Calculated properties

| formula | space group | system | method | remark | result | experiment |
|---|---|---|---|---|---|---|
| CoFeSi | P$\bar{3}$m1 | double counting: fixed, bands: r2scan, kelvin: 600, wavelength: 5000 | r2SCAN+DMFT at 600 K with a fixed double counting | - | paramagnet's gap in DMFT's optics 0.0 eV; reflectance at 5000 nm by DMFT 80 %; absorption coefficient at 5000 nm by DMFT 22.6 per μm; weight of the conductivity under 0.5 eV by DMFT, as a share of the bands' 77 %; solar absorptance of a flat surface by DMFT 45 %; daylight transmittance of a metal's 10 nm film by DMFT 23 % | - |
| Ti5CN4 | C2/m | double counting: following, bands: r2scan, kelvin: 600, wavelength: 5000 | r2SCAN+DMFT at 600 K with no U on the anions | - | paramagnet's gap in DMFT's optics 0.0 eV; reflectance at 5000 nm by DMFT 94 %; absorption coefficient at 5000 nm by DMFT 55.2 per μm; weight of the conductivity under 0.5 eV by DMFT, as a share of the bands' 95 %; solar absorptance of a flat surface by DMFT 36 %; daylight transmittance of a metal's 10 nm film by DMFT 68 % | - |
| Mn$_4$YLaSi$_4$ | P4/mmm | double counting: fixed, bands: r2scan, kelvin: 600, wavelength: 730 | r2SCAN+DMFT at 600 K with a fixed double counting | - | paramagnet's gap in DMFT's optics 0.0 eV; reflectance at 730 nm by DMFT 51 %; absorption coefficient at 730 nm by DMFT 49.7 per μm; weight of the conductivity under 0.5 eV by DMFT, as a share of the bands' 59 %; solar absorptance of a metal's flat surface by DMFT 48 %; daylight transmittance of a metal's 10 nm film by DMFT 29 % | - |
| Ni$_{13}$Fe$_3$ | P4/mmm | double counting: fixed, bands: r2scan, kelvin: 600, wavelength: 5000 | r2SCAN+DMFT at 600 K with a fixed double counting | - | paramagnet's gap in DMFT's optics 0.0 eV; reflectance at 5000 nm by DMFT 88 %; absorption coefficient at 5000 nm by DMFT 37.7 per μm; weight of the conductivity under 0.5 eV by DMFT, as a share of the bands' 62 %; solar absorptance of a flat surface by DMFT 29.8 %; daylight transmittance of a metal's 10 nm film by DMFT 26 % | - |
| L21 Co$_2$MnTi | - | double counting: fixed, bands: r2scan, kelvin: 600, wavelength: 5000 | r2SCAN+DMFT at 600 K with a fixed double counting | - | paramagnet's gap in DMFT's optics 0.0 eV; reflectance at 5000 nm by DMFT 81 %; absorption coefficient at 5000 nm by DMFT 24.2 per μm; weight of the conductivity under 0.5 eV by DMFT, as a share of the bands' 48 %; solar absorptance of a flat surface by DMFT 37 %; daylight transmittance of a metal's 10 nm film by DMFT 13 % | - |
| RbFeTi3O8 | Cm | double counting: following, bands: pbesol, kelvin: 600, wavelength: 633 | PBEsol+DMFT at 600 K with no U on the anions | - | paramagnet's gap in DMFT's optics 1.5 eV; reflectance at 633 nm by DMFT 22 %; absorption coefficient at 633 nm by DMFT 8.0 per μm; photon energy at which an insulator's absorption reaches 5 per μm by DMFT 1.8 eV; solar absorptance of an insulator's 200 nm film by DMFT 44 % | - |
| FeMn$_7$ | Im$\bar{3}$m | double counting: fixed, bands: r2scan, kelvin: 600, wavelength: 5000 | r2SCAN+DMFT at 600 K with a fixed double counting | - | paramagnet's gap in DMFT's optics 0.0 eV; reflectance at 5000 nm by DMFT 85 %; absorption coefficient at 5000 nm by DMFT 30.7 per μm; weight of the conductivity under 0.5 eV by DMFT, as a share of the bands' 47 %; solar absorptance of a flat surface by DMFT 33.1 %; daylight transmittance of a metal's 10 nm film by DMFT 19 % | - |
| MgTi2O4 | R3m | double counting: following, bands: pbesol, kelvin: 600, wavelength: 5000 | PBEsol+DMFT at 600 K with no U on the anions | - | paramagnet's gap in DMFT's optics 0.0 eV; reflectance at 5000 nm by DMFT 86 %; absorption coefficient at 5000 nm by DMFT 22.1 per μm; weight of the conductivity under 0.5 eV by DMFT, as a share of the bands' 76 %; solar absorptance of a metal's flat surface by DMFT 73.7 %; daylight transmittance of a metal's 10 nm film by DMFT 91 % | - |
| MAB phase Mn2AlB2 | Cmmm | double counting: fixed, kelvin: 600, wavelength: 532 | r2SCAN+DMFT at 600 K with a fixed double counting | - | paramagnet's gap in DMFT's optics 0.0 eV; reflectance at 532 nm by DMFT 41 %; absorption coefficient at 532 nm by DMFT 50.2 per μm; weight of the conductivity under 0.5 eV by DMFT, as a share of the bands' 89 %; solar absorptance of a metal's flat surface by DMFT 51 %; daylight transmittance of a metal's 10 nm film by DMFT 33 % | Mn2AlB2 (Cmmm): band gap = 0 eV (metallic, no gap) |
| Co$_2$Fe$_2$MgHo | Imm2 | double counting: fixed, bands: r2scan, kelvin: 600, wavelength: 5000 | r2SCAN+DMFT at 600 K with a fixed double counting | 4f levels left out | paramagnet's gap in DMFT's optics 0.0 eV; reflectance at 5000 nm by DMFT 85 %; absorption coefficient at 5000 nm by DMFT 29.8 per μm; weight of the conductivity under 0.5 eV by DMFT, as a share of the bands' 98 %; solar absorptance of a flat surface by DMFT 36.8 %; daylight transmittance of a metal's 10 nm film by DMFT 27 % | - |
| MnNaAs | P4/nmm | - | r2SCAN+DMFT at 600 K with no U on the anions and a fixed double counting | as a metal, which may be false | paramagnet's gap in DMFT's optics 0.0 eV; reflectance at 5000 nm by DMFT 53 %; solar absorptance of a flat surface by DMFT 64.7 % | - |
| TiHf$_2$N$_3$ | P$\bar{3}$m1 | double counting: following, bands: r2scan, kelvin: 600, wavelength: 5000 | r2SCAN+DMFT at 600 K with no U on the anions | - | paramagnet's gap in DMFT's optics 0.0 eV; reflectance at 5000 nm by DMFT 97 %; absorption coefficient at 5000 nm by DMFT 72.2 per μm; weight of the conductivity under 0.5 eV by DMFT, as a share of the bands' 101 %; solar absorptance of a flat surface by DMFT 18.6 %; daylight transmittance of a metal's 10 nm film by DMFT 57 % | - |